Computed values

## Ba2HfPtO6 (space group Fm-3m)
r2SCAN results
atomic volume: 13.7 Å³ per atom

## hexagonal AuLuSi (space group P6₃mc)
AM05 results
atomic volume: 18.6 Å³ per atom
experiment: AuLuSi (P-6m2): volume 18.79 Å³/atom (diffraction)

## tetragonal W₂Ca₃P₆ (space group I4/mmm)
HSE06 results
atomic volume: 22.4 Å³ per atom

## orthorhombic Au₂Pd₃Zr (space group Cmmm)
MACE-MPA-0 (machine-learned potential) results
atomic volume: 16.9 Å³ per atom

## Sr2GeSe4 (space group Ama2), -1.5% biaxial strain in the (001) plane
PBEsol results
atomic volume: 27.6 Å³ per atom
experiment: unstrained Sr2GeSe4 (Ama2): volume 28.70 Å³/atom (diffraction)

## TaRu3Ge2 (space group P4/mmm), +0.8% uniaxial strain along [001]
r2SCAN results
atomic volume: 14.3 Å³ per atom

## hexagonal AlNb₂ZrC₂ (space group P6₃/mmc)
BEEF-vdW results
atomic volume: 14.2 Å³ per atom

## tetragonal Cs₂GeF₂Cl₄ (space group I4/mmm), under an applied pressure of 3 GPa
optB88-vdW results
atomic volume: 23.7 Å³ per atom

## hexagonal AlRbPH (space group P6₃mc), under biaxial strain of +1.5% in the (0001) plane
PBEsol results
atomic volume: 21.7 Å³ per atom

## monoclinic ZrGaN₂ (space group C2/m)
r2SCAN results
atomic volume: 11.4 Å³ per atom

## tetragonal AlB₄N₅ (space group I4̄), under an applied pressure of 2 GPa
PBEsol results
atomic volume: 6.6 Å³ per atom

## cubic SnAlPd (space group F4̄3m)
vdW-DF3-opt1 results
atomic volume: 19.6 Å³ per atom